Calculated properties

formula  symmetry  theory  remark  formation energy [eV/atom]  experiment
Mo3Se3S2Te  P1  rVV10  -  -0.51  -
KLiMgS2  I-4m2  MACE-MPA-0+D3(BJ) (machine-learned potential)  -  -1.47  -
rhombohedral CaPdSb2O6  R3, rhombohedral  r2SCAN  -  -1.39  -
BeAg2HfTe3Se  P1  r2SCAN  -  -0.48  -
tetragonal Ge5C3  P-4m2, tetragonal  PBEsol  -  1.05  -
tetragonal AgInS2  P-4m2, tetragonal  LDA  -  -0.49  -
tetragonal ordered Cs0.5Rb0.5CaAs  P4mm, tetragonal  PBEsol  -  -0.86  -
trigonal Cs2LaAgI6  P-3m1, trigonal  HSE06  -  -1.55  -
rhombohedral InSb3SeTe5  R3m, rhombohedral  r2SCAN+D3(BJ)-ATM  -  -0.23  -
tetragonal NbPdZn2  P4/mmm, tetragonal  OFR2  doubtful: it relaxed to a cell whose proportions differ from the given one's by over 8%  -0.28  -
tetragonal SrRu2As2  I4/mmm, tetragonal  TPSS  -  -0.63  -
CsSnGaCl6  P312  r2SCAN+SOC  -  -1.46  -
rhombohedral Pt6SnPb5  R32, rhombohedral  HSE06  -  -0.43  -
W5TaN6  P3m1  PBEsol  -  -0.29  -
In5P3AsSb  Cm  LDA  -  -0.18  -
Sb4AlN5  I-4m2  PET-MAD-S 1.6 (machine-learned potential)  -  0.43  -
monoclinic CuTaO3  C2/m, monoclinic  r2SCAN  -  -2.27  -
monoclinic ordered Sr0.5Ca0.5ScPO  Pm, monoclinic  MACE-MPA-0+D3(BJ) (machine-learned potential)  doubtful: it relaxed to a cell whose proportions differ from the given one's by over 8%  -2.19  -
rhombohedral V3GaO6  R3, rhombohedral  SOGGA  -  -2.15  -
tetragonal LaP2O4I  P4/mmm, tetragonal  PBEsol  -  -1.53  -
hexagonal RbICl2  P63/mmc, hexagonal  LDA  -  -1.32  RbICl2 (Pnma): formation enthalpy = -491.3 kJ/mol (powder, reaction calorimetry with aqueous silver nitrate)
monoclinic ordered Bi2Te2Se0.5S0.5  P2/m, monoclinic  LDA  -  -0.30  -
In4GaAlAs6  P3m1  SCAN+rVV10  -  -0.32  -
orthorhombic LaZrC  Pmmn, orthorhombic  PBEsol  -  -0.43  -
orthorhombic RhPt2NiAl4  Cmmm, orthorhombic  HSE06  doubtful: it includes the strain energy of another functional's geometry  -1.05  -
hexagonal LuSc3N4  P-6m2, hexagonal  MS-B86bl  -  -1.68  -
orthorhombic Hf2Ti2CN2  Imm2, orthorhombic  r2SCAN+SOC  -  -1.41  -
Zr4PdAg  P4/mmm  HSE06  -  -0.34  -
trigonal MgZn5Te6  P3m1, trigonal  MACE-MPA-0+D3(BJ) (machine-learned potential)  -  -0.45  -
rhombohedral Mg2ZnBe3As3H3  R3, rhombohedral  r2SCAN  -  -0.17  -
tetragonal ZnSn4SeTe4  I4mm, tetragonal  PET-OMat-S (machine-learned potential)  -  -0.28  -
Ge2C  I-4m2  MACE-MPA-0 (machine-learned potential)  -  0.44  -